Calculated properties

Formula	Symmetry	System	Theory	Remark	Result	experiment
Fe2CoPd	Pmmm	-	DFT-PBEsol	-	unit-cell parameter a 2.657 Å; cell parameter along the b axis 3.405 Å; c lattice constant 5.338 Å; density ρ 9.526 g/cc; nearest-neighbor distance averaged over all atoms 2.488 Å	-
marcasite-type RuP2	Pnnm	+3% biaxial strain in the (100) plane, other dimensions held	DFT-PBEsol	-	minimum optical phonon frequency ω_min at the Γ point (imaginary modes negative) 186.1 cm^-1	-
cassiterite (stannic oxide)	-	-	LAK	without LO-TO splitting	highest optical phonon frequency at Γ 761 cm^-1	highest zone-centre phonon = 779.2 cm⁻¹ (rutile, powder, Raman)
ordered GaP0.5As0.5	Cm	-	vdW-DF	-	directional harmonic mean hole mass ⟨1/mh*⟩⁻¹ 0.126 m0	-
ordered PtS1.4Se0.6	P3m1	[1-100] axis strained uniaxially by -0.8%	rev-vdW-DF2	-	unit-cell parameter a 3.617 Å; c lattice constant 24.97 Å; density ρ 8.391 g/cc; nearest-neighbor distance averaged over all atoms 2.436 Å; shortest S nearest-neighbour distance 2.409 Å; distance from sulfur to the furthest atom in its first coordination sphere 2.425 Å	-
Nb4VN5	P-6m2	biaxial ε∥ = +2%, (0001) plane	PET-OMat-S (machine-learned potential)	-	average volume per atom 11.0 Å^3/atom	-
LiFeN	P63mc	-	vdW-DF-C09	without LO-TO splitting	highest optical phonon frequency at Γ 728 cm^-1	-
4H-ZnS	P63mc	+3% biaxial strain in the (0001) plane	DFT-PBE	-	computed band gap Eg 1.77 eV	unstrained ZnS (4H, P63mc): band gap = 3.85 eV
AlGaN2	P3m1	-	DFT-PBEsol	-	Debye temperature (elastic) 725.9 K	-
mohite (dicopper tin trisulfide)	-	-	PBEsol+D3(BJ)	-	average volume per atom 19.0 Å^3/atom	volume = 20.06 Å³/atom (293 K, diffraction)
NbVN2	P3m1	[1-100] axis strained uniaxially by +1%	DFT-PBE	-	average transverse strain -0.377 %	-
As5SbSe4Te5	Cm	-	DFT (LDA)	-	mean distance between the arsenic site and the 6 closest atoms 2.799 Å	-
CSi2O6	C222	-	DFT (LDA)	-	electron effective mass m* 0.55 m0	-
stumpflite (PtSb)	-	biaxial ε∥ = -2%, (11-20) plane	LDA (VWN)	-	density of states within about 0.2 eV of the Fermi energy 0.448 states/eV per atom	-
CoZn	P-6m2	-	optB86b-vdW	-	average volume per atom 11.9 Å^3/atom	-
PbSnAs2	-	atomically thin sheet	DFT-HSE06	doubtful	ionization potential 4.58 eV	-